compound  symmetry  case  functional  remark  cell volume per atom [Å3/atom]  measured
wurtzite CdSe  P63mc  -  r2SCAN meta-GGA  -  28.9  volume = 28.05 Å³/atom (diffraction)
PdCuSn6  R-3  -  HSE06 hybrid DFT  -  23.9  -
BeZnSe2  Cm  -  MACE-MPA-0 (machine-learned potential)  -  20.6  -
A15 Nb3Pt  -  (110) in-plane biaxial strain of -3%  HSE12s  -  16.5  unstrained Nb3Pt (Pm-3n): volume = 16.96 Å³/atom (diffraction)
MgHg2SeTe2  Immm  -  SevenNet-0 (machine-learned potential)  -  27.2  -
RuCo2Pt5Ni2  P2/m  -  r2SCAN meta-GGA  doubtful  13.5  -
SbBSe  R-3m  -  r2SCAN+rVV10  -  19.1  -
RbKH2S2O6  P1  +1.5% axial strain in the [001] direction  r2SCAN meta-GGA  -  14.3  -
InSnO3  P-31m  (0001) in-plane biaxial strain of -1.6%  r2SCAN+rVV10  -  16.8  -
Hf3NbC2Si2  P3m1  +3% axial strain in the [1-100] direction  r2SCAN meta-GGA  -  15.2  -
C18H16Cl2N4Pd  P-1  P = 0.5 GPa  r2SCAN+D3(BJ)  -  9.9  C18H16Cl2N4Pd (P-1) at ambient pressure: volume = 10.83 Å³/atom (293 K, diffraction)
MgNb3Ir2NiIn2  Amm2  -  HSE06 hybrid DFT  -  16.5  -